Simulation summary

| crystal | symmetry | case | method | remark | result | lab value |
|---|---|---|---|---|---|---|
| In$_{3}$Ga$_{3}$N$_{2}$P$_{2}$As$_{2}$ | P1, #1 | - | r2SCAN meta-GGA | - | N(E) within ~0.4 eV of E$_{F}$ 0.054 states/eV per atom; highest Γ-point phonon frequency of the simulation cell 548.1 cm^-1; Ga$_{3}$NPAs–In$_{3}$NPAs mixing energy (Cm endmembers as reference) 63.66 meV atom⁻¹ | - |
| SrAl2H2 | P-3m1 | - | PET-OMat-S (machine-learned potential) | - | volume 16.7 A^3/atom | volume 16.75 Å³/atom (diffraction) |
| rhombohedral Ba2LaRuO6 | R-3, no. 148 | uniaxial strain ∥ [11-20]: -1% | DFT (PBEsol) | not the ground state | lowest q = 0 optical phonon frequency ν$_{opt}$ (minus sign if imaginary) 52.92 cm^-1 | - |
| V$_{2}$Al$_{3}$ | C2/m, #12 | - | DFT-LDA | doubtful: it includes the strain energy of another functional's geometry | ΔH$_{f}$ -0.22 eV per atom | - |
| K2NiF4-type Rb$_{2}$MgF$_{4}$ | - | under uniaxial strain of +1% in the [100] direction | r2SCAN+D3(BJ) | - | E$_{strained}$ − E$_{unstrained}$ 0.271 meV atom⁻¹; uniaxial stress σ (positive in tension) 0.801 GPa | - |
| MgHgS$_{2}$ | Pmn2$_{1}$, #31 | - | DFT (PBEsol) | - | effective mass of electrons 0.15 mₑ | - |
| Mg$_{2}$RuCd | Imm2, #44 | - | r2SCAN-L | - | N(E) within ~0.2 eV of E$_{F}$ 0.539 states/eV per atom; Fermi-surface average of v$_{F}$ 4.209 10⁵ m/s; ħω_p (directional average) 4.217 eV; ρ × λ (directional average) 13.53 10⁻¹⁶ Ω m² | - |
| Cr3N | P6322 | -1.5% biaxial strain in the (0001) plane | r2SCAN meta-GGA | without LO-TO splitting | highest Γ-point phonon frequency 701 cm^-1 | - |
| LaRh$_{2}$B$_{2}$O | I4/mmm, #139 | shear strain of +3% between the [110] and [001] directions | r2SCAN+SOC | - | calculated electronic band gap 0.00 eV | - |
| NbZrGe$_{2}$As$_{2}$ | P4mm, #99 | cell parameters taken from HfZrGe$_{2}$As$_{2}$ | DFT (PBEsol) | - | nearest-neighbor distance averaged over all atoms 2.710 Å; average of the 9 shortest interatomic distances from the Nb site 2.779 Å | - |
| wurtzite magnesium selenide | P6$_{3}$mc, #186 | (11$\bar{2}$0) in-plane biaxial strain of +0.75% | DFT (PBEsol) | - | E$_{strained}$ − E$_{unstrained}$ 0.579 meV atom⁻¹; average in-plane stress (σ$_{xx}$ + σ$_{yy}$)/2 (tensile > 0) 0.478 GPa | - |
| BeHg3S4 | I-42m | -1% biaxial strain in the (001) plane | DFT (PBEsol) | - | calculated electronic band gap 0.43 eV | - |
| InGa2AsSb2 | P3m1 | - | BEEF-vdW | - | volume 30.8 A^3/atom | - |
| InBiO$_{4}$ | Cmmm, #65 | (001) in-plane biaxial strain of +1.5% | DFT (PBEsol) | without LO-TO splitting | highest Γ-point phonon frequency 632 cm^-1 | - |
| ScZrBi | P4/nmm | - | HSE06 hybrid DFT | - | volume 24.2 A^3/atom | - |
| HfTi$_{2}$Al$_{4}$ | I4/mmm, #139 | - | r2SCAN meta-GGA | - | ΔH$_{f}$ -0.44 eV per atom | - |